| Formula | Symmetry | Case | Method | Result | observed |
|---|---|---|---|---|---|
| defect chalcopyrite HgAl2Se4 | I-4 | - | PET-OMAD-S (machine-learned potential) | Hill shear modulus 19.54 GPa; VRH Young's modulus 49.55 GPa; second-order elastic constant C11 51.59 GPa; second-order elastic constant C12 23.05 GPa; second-order elastic constant C13 29.72 GPa; second-order elastic constant C33 52.83 GPa | - |
| hcp Y | P63/mmc | - | MEAM (force field) | Hill shear modulus 23.10 GPa; VRH Young's modulus 59.16 GPa; second-order elastic constant C11 77.99 GPa; second-order elastic constant C12 30.08 GPa; second-order elastic constant C13 28.27 GPa; second-order elastic constant C33 75.38 GPa | shear modulus = 25.8 GPa (hcp), Young's modulus = 65.1 GPa (hexagonal, 298 K), C11 = 77.9 GPa, C12 = 29.2 GPa (295 K, measured values compiled by Hearmon), C13 = 21 GPa (hcp, single crystal, 300 K), C33 = 76.9 GPa (hcp, single crystal, 300 K) |
| GaBAsSb | R3m | +0.8% biaxial strain in the (0001) plane | GGA-PBEsol | Hill shear modulus 57.21 GPa; VRH Young's modulus 138.0 GPa; second-order elastic constant C11 160.2 GPa; second-order elastic constant C12 37.08 GPa; second-order elastic constant C13 31.18 GPa | - |
| tetragonal TaSiC2 | P-4m2 | - | MACE-MPA-0 (machine-learned potential) | Hill shear modulus 40.25 GPa; VRH Young's modulus 111.1 GPa; second-order elastic constant C11 260.3 GPa; second-order elastic constant C12 77.02 GPa; second-order elastic constant C13 115.2 GPa; second-order elastic constant C33 252.7 GPa | - |
| trigonal MoWTaAs3 | P3m1 | - | SevenNet-0 (machine-learned potential) | Hill shear modulus 47.86 GPa; VRH Young's modulus 131.1 GPa; second-order elastic constant C11 198.6 GPa; second-order elastic constant C12 143.6 GPa; second-order elastic constant C13 137.6 GPa; second-order elastic constant C33 282.2 GPa | - |
| 2H-SiC | - | - | PET-OMAD-S (machine-learned potential) | Hill shear modulus 186.2 GPa; VRH Young's modulus 432.3 GPa; second-order elastic constant C11 490.2 GPa; second-order elastic constant C12 112.8 GPa; second-order elastic constant C13 39.13 GPa; second-order elastic constant C33 551.2 GPa | SiC (phase not stated): shear modulus = 192 GPa (ceramic, armour-grade tile, density 3.154 g/cm3, ultrasonic); SiC (α, P63mc): Young's modulus = 483 GPa |
| rock-salt CaSe | Fm-3m | - | GGA-PBEsol | Hill shear modulus 35.06 GPa; VRH Young's modulus 86.02 GPa; second-order elastic constant C11 119.7 GPa; second-order elastic constant C12 18.90 GPa; second-order elastic constant C44 27.41 GPa | - |
| ScCu2In | Fm-3m | on the lattice of TiCu2In | PET-OMAD-S (machine-learned potential) | Hill shear modulus 60.40 GPa; VRH Young's modulus 158.8 GPa; second-order elastic constant C11 183.3 GPa; second-order elastic constant C12 122.9 GPa; second-order elastic constant C44 95.83 GPa; Poisson's ratio (Voigt–Reuss–Hill average) 0.315 | - |